Within PET-OMat-S (machine-learned potential), Mn2Co3PtNi2 (Cmmm) is found to have a formation energy of -0.1 eV per atom.

Sc2SiGeO7 (P2_1) was studied in PBEsol, where its formation energy equals -2.9 eV per atom.

H2MnOCl2 (Pnma) was studied in HSE06, where its formation energy equals -1.4 eV per atom. Experiment gives it a formation enthalpy of -786.7 kJ/mol (298 K, tensimetry).

Within r²SCAN+D3(BJ)-ATM, YScN2 (I4_1/amd) is found to have a formation energy of -2.1 eV per atom.

Within PBEsol, BaSn3 (I4/mmm) is found to have a formation energy of -0.5 eV per atom. In the lab, BaSn3 (P63/mmc) shows a formation enthalpy of -194.6 kJ/mol.

ordered Cd0.75Hg0.25S0.75Se0.25 (Cm) was studied in PBEsol, where its formation energy equals -0.5 eV per atom.

Within PBEsol, LiInMn4Rh6 (I4/mmm) is found to have a formation energy of -0.2 eV per atom.

A sheet of ZrSnTe4 (P2/m) (1 layer) was studied in HSE06+D3(BJ) (remark: doubtful: it includes the strain energy of another functional's geometry), where its formation energy equals -0.4 eV per atom.